Calculated properties

baddeleyite-type NbNO, +1.5% biaxial strain parallel to (010) by r2SCAN => lattice constant a 5.056 Å, lattice constant b 4.991 Å, lattice constant c 5.274 Å, density 6.222 g/cm³, mean distance to the nearest neighbour 2.004 Å, shortest distance from N to its first shell of neighbours 2.045 Å [experiment: NbNO (P21/c): a = 4.97, b = 5.033, c = 5.193 Å (298 K, X-ray diffraction, on the paper's own axes)]